First-principles data

[optB88-vdW] Sc2CuS (Cmcm), (110) facet, 10.5 Å thick: computed VBM–CBM gap = 0.00 eV
[r²SCAN] LiInSi2O6 clinopyroxene, Sn atom occupying an In lattice site, sublattice concentration 1/4: unit-cell parameter a = 9.866 Å, unit-cell parameter b = 9.171 Å, c-axis lattice parameter = 5.403 Å, ⟨dNN⟩ (dopant site, 6-fold coordination) = 2.247 Å, relative change in volume per atom = 1.469 %
[HSEsol] FeNb2S6, P atom occupying a S lattice site (site 1 of 3) in a sheet, sublattice concentration 1/18 (remark: doubtful: the cell's symmetry or starting geometry may have kept it from a lower structure): total spin magnetic moment of the cell = 8.008 Bohr magnetons, maximum spin magnetic moment on a single atom = 2.954 Bohr magnetons
[r²SCAN] YScPd4Sn2 (R-3m), Sb substituting for Sn, 1 in 8: unit-cell parameter a = 4.658 Å, c-axis lattice parameter = 23.62 Å, ⟨dNN⟩ (dopant site, 14-fold coordination) = 3.100 Å, relative change in volume per atom = 0.040 %
[PET-OMat-S (machine-learned potential)] V2WFe4Ga (Pmmm): θD from elastic constants = 367.0 K
[LDA] ordered GaSe0.5S0.5 (R3m), nanosheet, 2 layers thick (remark: doubtful): ionization potential (IP) = 5.61 eV
[OFR2] C49-titanium disilicide, (110) facet, 17.0 Å thick: work function = 3.30 eV [experiment: TiSi2 (Fddd): work function = 3.95 eV]
[HSE06] V2Pd (Fd-3m), neutral interstitial H atom, supercell size: 24 atoms, chemical potential limit: V-rich (remark: doubtful: it includes the strain energy of another functional's geometry): formation energy = 0.13 eV
[r²SCAN] K2MgCoH6 (P-3m1), (11-20) facet, 8.6 Å thick: work function = 2.52 eV
[N12] BiSbSe3 (Cm): electron effective mass m* = 0.15 mₑ
[r²SCAN] famatinite-type In0.25Ga0.75P (I-42m), neutral P on the Ga site (site 1 of 2), 32-atom cell, μi = μi(pure element): formation energy = 3.04 eV
[N12] zirconium(IV) sulfide (ZrS2) (R-3m), nanosheet, 1 ML: ionization potential (IP) = 6.36 eV [experiment: ZrS2 (P-3m1): ionisation energy = 6.9 eV (single crystal, (001) face, photoemission threshold)]